Calculated properties

Within r2SCAN+rVV10, Ag$_8$Hg$_8$MnSb$_7$Se$_{16}$ [P1] is found to have a highest magnetic moment on any atom of 4.06 μ_B, a J$_s$ of 0.00 T and an energy of the lowest non-ferromagnetic order relative to the ferromagnetic state of -5 meV per magnetic atom. Within r²SCAN, Ti$_2$VIn [P4/mmm] is found to have a highest magnetic moment on any atom of 1.53 μ_B, a J$_s$ of 0.00 T, an unsigned degree of spin polarisation at E$_F$ of 0.00 % and an energy of the lowest non-ferromagnetic order relative to the ferromagnetic state of -21 meV per magnetic atom. ThFeC [P4$_2$/mmc] was studied in r²SCAN, where its highest magnetic moment on any atom equals 2.10 μ_B, its J$_s$ equals 0.00 T, its unsigned degree of spin polarisation at E$_F$ equals 0.00 % and its energy of the lowest non-ferromagnetic order relative to the ferromagnetic state equals -171 meV per magnetic atom. Within r2SCAN0, Y$_8$MnSc$_7$O$_{24}$ [P$\bar{1}$] (remark: the magnetic order is undecided) is found to have a highest magnetic moment on any atom of 3.36 μ_B, a J$_s$ of 0.10 T and an energy of the lowest non-ferromagnetic order relative to the ferromagnetic state of 0.0 meV per magnetic atom. Ni$_2$Ge$_3$O$_8$ [C2/m] was studied in r²SCAN, where its highest magnetic moment on any atom equals 1.63 μ_B, its J$_s$ equals 0.00 T and its energy of the lowest non-ferromagnetic order relative to the ferromagnetic state equals -4 meV per magnetic atom. Within r2SCANh, YRuO$_3$ [Pnma] is found to have a highest magnetic moment on any atom of 0.61 μ_B, a J$_s$ of 0.00 T and an energy of the lowest non-ferromagnetic order relative to the ferromagnetic state of -18 meV per magnetic atom. Experimentally, it has an ordered moment of 0.33 μB (for Ru, 1.7 K, neutron powder diffraction). Within HSE, MnAl$_{15}$W$_8$O$_{48}$ [C2] (remark: the magnetic order is undecided) is found to have a highest magnetic moment on any atom of 3.26 μ_B and a J$_s$ of 0.07 T. Within r²SCAN, Y$_3$VO$_6$ [Cmc2$_1$] (remark: the magnetic order is undecided) is found to have a highest magnetic moment on any atom of 1.42 μ_B, a J$_s$ of 0.17 T and an energy of the lowest non-ferromagnetic order relative to the ferromagnetic state of 0.0 meV per magnetic atom.